Calculated properties

| Crystal | Symmetry | System | measured | Functional | Result |
|---|---|---|---|---|---|
| MnCo2CuAl4 | Cmmm, no. 65 | - | - | r²SCAN | largest atomic moment 2.37 μB; magnetisation 0.09 T; size of the spin polarisation at Fermi level 23 %; lead of parallel spins over the best other order -6 meV per magnetic atom |
| ZnGe2(NH3)2(CH3)2S4 | I212121 | - | - | HSE06 | net moment 0.00 μB/atom |
| CrNb15O13 | P4/mmm, no. 123 | - | - | r²SCAN | calculated band gap 0.00 eV |
| weberite Ca2Sb2O7 | - | - | bulk modulus 154.6 GPa (295 K, high-pressure X-ray diffraction to 9.23 GPa) | r²SCAN | bulk modulus 156 GPa |
| LaNiB | Pbca, no. 61 | - | - | r²SCAN | net moment 0.00 μB/atom |
| Fe2GaVO6 | R3, no. 146 | - | - | r2SCAN+U | largest atomic moment 3.94 μB; magnetisation 0.93 T; lead of parallel spins over the best other order -118 meV per magnetic atom |
| SiTeS4 | P1 | - | - | r2SCAN+rVV10 | density 2.82 g/cm³ |
| K3NiPt5 | P-3m1, no. 164 | - | - | r²SCAN | largest atomic moment 1.04 μB; magnetisation 0.00 T; size of the spin polarisation at Fermi level 0.00 % |
| fluorite-type PtIn2 | - | - | volume 21.48 Å³/atom (diffraction) | r²SCAN | volume 21.9 Å³/atom |
| FeSiP | P4/nmm, no. 129 | - | - | r²SCAN | bulk modulus 152 GPa |
| Zr2WRe3 | P6_3/mmc, no. 194 | - | - | r²SCAN | energy of formation -0.34 eV/atom |
| PtIn2GeS5 | P-1 | - | - | r2SCAN+rVV10 | density 5.81 g/cm³; energy above competing phases 33 meV/atom; cohesive energy 4.08 eV/atom |
| MnTi2F9 | P-3m1 | - | - | r²SCAN | mean voltage with Li down to 1.5 V 1.84 V; capacity for Li down to 1.5 V 500 mAh/g; change of volume with Li down to 1.5 V -6 % |
| BaY2Te4 | P2/m, no. 10 | no spin | - | r²SCAN | density 4.95 g/cm³; cohesive energy 4.58 eV/atom |
| BiNiO2F | Cc, no. 9 | - | - | r²SCAN | shear modulus 41 GPa; Young's modulus 107 GPa |
| MnIr8 | I4/mmm, no. 139 | - | - | r²SCAN | volume 14.1 Å³/atom |
| LaNiSb | F-43m, no. 216 | (110) face, no spin | - | r²SCAN | surface energy 0.98 J/m2 |
| Ti2W2C3 | R-3m | (01-15) surface | - | r²SCAN | surface energy 2.26 J/m2 |
| La5Ge8 | Fdd2, no. 43 | - | - | HSE06 | volume 25.4 Å³/atom |
| Mn2VWO6 | P1, no. 1 | - | - | r2SCAN+U | net moment 0.70 μB/atom |
| BiGaO3 | Pmc2_1, no. 26 | - | - | r2SCAN, harmonic | lowest optical phonon at Γ (negative if imaginary) by r2SCAN 41 cm⁻¹; highest phonon at Γ without the LO shift by r2SCAN 691 cm⁻¹; lowest phonon among the waves that double the cell (negative if imaginary) by r2SCAN 36 cm⁻¹; most imaginary phonon (negative, or 0 if there is none) by r2SCAN 0 cm⁻¹; top of the phonon spectrum by r2SCAN 727 cm⁻¹; mean phonon frequency by r2SCAN 318 cm⁻¹ |
| V2MoO8 | P-1, no. 2 | no spin | - | r2SCAN+rVV10 | shear modulus 27.4 GPa; Young's modulus 67.3 GPa |
| Mg10MnBi6Te2 | Pm, no. 6 | - | - | r2SCAN+rVV10 | shear modulus 15 GPa; Young's modulus 38 GPa |
| Cs4Sb2IBrCl10 | Cmmm, no. 65 | - | - | HSEsol | calculated band gap with spin-orbit coupling 0.42 eV; density 3.70 g/cm³; energy above competing phases 16 meV/atom |